PBE gives ordered AlP0.875Sb0.125 [#8] a volume per atom of 21.9 Å³/atom. LDA predicts that the PbSiGe2 (11-20) surface [#156] (slab thickness = 6.3 Å) has a workfunction of 4.94 eV. PBEsol predicts that thallium indium sulfide-II has a lattice constant a of 3.842 Å and a lattice parameter c of 21.96 Å. As measured, it has a = 3.83, c = 22.23 Å (α-NaFeO2 type, 298 K). LDA predicts that the dilead trioxide (010) surface [#14] (slab thickness = 5.8 Å) (remark: doubtful: it includes the strain energy of another functional's geometry) has a surface energy of 0.73 J/m^2. PBE gives ZrSi2-type hafnium disilicide an electronic DOS in a window of about ±0.2 eV centered on the Fermi energy of 0.250 states/eV per atom. r²SCAN predicts that the LiAsSe2 (110) surface [#12] (slab thickness = 5.4 Å) has a CBM depth below vacuum of 4.61 eV. PBE+D3(BJ) predicts that niobium disulphide [#194] has a lattice constant a of 3.302 Å and a lattice parameter c of 11.53 Å. In the lab, it shows a = 3.33, c = 11.95 Å (X-ray diffraction). PW91 predicts that the Cu3Au-type MnNi3 (111) surface (slab thickness = 6.1 Å) has a workfunction of 4.56 eV. r²SCAN predicts that Mg substituting for Na in NaAlI4 [Pnma] (1 in 4) has a calculated max. energy gap near EF of 2.391 eV and a calculated HOMO-LUMO energy gap ΔEHL of 0.978 eV. r²SCAN gives the (010) surface of LaPt2GeSi [Pmm2] (10.8 Å film) (remark: doubtful: it includes the strain energy of another functional's geometry) a surface energy of 1.10 J/m^2. MACE-MPA-0 (machine-learned potential) gives LaY3Ta2Nb2O16 [C2] a polycrystalline shear wave velocity of 3.011 km s⁻¹ and an elastic-constant Debye temperature TD of 425.4 K. PBE+D3(BJ) predicts that a sheet of BiSbSe3 [R3m] (2 layers) (remark: doubtful) has a CBM depth below vacuum of 4.98 eV.